First-principles data

We ran PBEsol on beta-NiS and found that its a is 9.405 Å and its lattice parameter c is 3.097 Å. Measurements on it find a = 9.616, c = 3.152 Å (millerite, 298 K, X-ray diffraction).
When ε-FeSi is calculated with BEEF-vdW, the a is 4.447 Å. As measured, it has a = 4.489 Å (cubic).
When TiAu2 (space group I4/mmm) is calculated with vdW-DF3-opt2, the a is 3.436 Å and the lattice parameter c is 8.537 Å. When it is measured, a = 3.419, c = 8.514 Å (C11b).
We ran B3LYP on CsCl-type TmAu (space group Pm-3m) and found that its a is 3.582 Å. Experimentally, TmAu (Pm-3m) has a = 3.516 Å (diffraction).
When beta-CdP₂ is calculated with revPBE+D3, the a is 5.231 Å and the lattice parameter c is 19.737 Å. Experimentally, it has a = 5.29, c = 19.74 Å (tetragonal, ZnP2 type).
When B32 LiAl is calculated with revPBE+D3, the a is 6.171 Å. In the lab, LiAl (Fd-3m) shows a = 6.36 Å (B32 (NaTl type)).
We ran r²SCAN on cyanospinel K₂Zn(CN)₄ and found that its a is 12.507 Å. As measured, K2Zn(CN)4 (Fd-3m) has a = 12.54 Å (spinel).
When orthorhombic OsB₂ is calculated with vdW-DF-cx, the a is 2.871 Å, the unit-cell parameter b is 4.689 Å and the lattice parameter c is 4.081 Å. Experimentally, it has a = 4.684, b = 2.871, c = 4.075 Å (on the paper's own axes).
When hexagonal Ni₂P is calculated with MS2, the a is 5.799 Å and the lattice parameter c is 3.328 Å. When it is measured, a = 5.864, c = 3.385 Å (Fe2P type, 915 degrees noted beside entry).
When full-Heusler Fe₂VSn is calculated with r²SCAN, the a is 6.038 Å. In experiments on it, a = 5.959 Å (diffraction).
When NaCl-type SrSe is calculated with BLYP, the a is 6.392 Å. As measured, it has a = 6.234 Å (rock-salt (B1)).
We ran r²SCAN on orthorhombic LaRhO₃ and found that its a is 5.766 Å, its unit-cell parameter b is 7.918 Å and its lattice parameter c is 5.524 Å. When LaRhO3 (Pnma) is measured, a = 3.94 Å (perovskite, only a listed, on the paper's own axes).
We ran PBE0 on L12 PdCu₃ and found that its a is 3.712 Å. Experimentally, it has a = 3.65 Å (L1_2).
We ran optB88-vdW on V (space group Im-3m) and found that its a is 2.984 Å. Experiment gives it a = 3.028 Å (bcc).
When PdPb₂ (space group I4/mcm, no. 140) is calculated with rVV10, the a is 7.081 Å and the lattice parameter c is 5.992 Å. When PdPb2 (I4/mcm) is measured, a = 6.863, c = 5.84 Å (powder XRD).
When TlHgCl₃ (space group Pnma, no. 62) is calculated with r2SCANh, the a is 9.287 Å, the unit-cell parameter b is 4.385 Å and the lattice parameter c is 14.063 Å. As measured, it has a = 9.16, b = 4.355, c = 14.04 Å (powder X-ray diffraction, on the paper's own axes).